With r²SCAN+rVV10, we obtain for tetragonal KVO<sub>3</sub>(111) surface in P4mm (remark: may be polar) a surface energy of 0.56 J/m2. Calculations on triclinic Ti<sub>7</sub>F<sub>27</sub> in P1 with r²SCAN+U+rVV10 yield a volume of 15.3 Å³/atom. With r2SCAN meta-GGA, we obtain for the (10-11) surface plane of Pt2CuB in P63/mmc, hexagonal a surface energy of 1.33 J/m2. Calculations on rhombohedral Ba<sub>3</sub>(AsO<sub>4</sub>)<sub>2</sub> in R-3m with r2SCAN meta-GGA yield a density of 5.57 g/cm³, an energy above competing phases of -171 meV/atom and a cohesive energy of 5.18 eV/atom. As measured, it has a density of 5.6 g/cm³ (trigonal). With r2SCAN meta-GGA, we obtain for orthorhombic ZrGe<sub>2</sub>(131) surface in Cmcm a surface energy of 1.27 J/m2. With HSEsol, we obtain for rhombohedral In<sub>32</sub>Sn<sub>8</sub>GeS<sub>31</sub> in R3 a formation energy of -0.57 eV/atom. With GW (G₀W₀@r²SCAN), we obtain for tetragonal AlP in P4/nmm a computed band gap of 1.64 eV. Experiment gives AlP (zincblende, F-43m) a band gap of 2.43 eV (300 K, indirect). With DFT (PBEsol), we obtain for the (102) surface of Ba4SrGe3 in I4/mcm a work function of 2.54 eV. Calculations on the (102) surface of Ru3Ge in P4/mmm with r2SCAN meta-GGA yield a surface energy of 1.77 J/m2. Calculations on monoclinic Na<sub>7</sub>Mg<sub>8</sub>CdOF<sub>23</sub>(010) surface in Pm (alternative termination) with r2SCAN meta-GGA yield a surface energy of 0.66 J/m2. Calculations on monoclinic KBiNiO<sub>3</sub> in P2<sub>1</sub>/m with r2SCAN meta-GGA yield a net magnetic moment of 0.00 μB/atom. Calculations on X1 phase Y<sub>2</sub>SiO<sub>5</sub> with r2SCAN meta-GGA yield a formation energy of -3.65 eV/atom. Experimentally, Y2SiO5 (C2/c) has a formation enthalpy of -2868 kJ/mol (high-temperature drop solution calorimetry).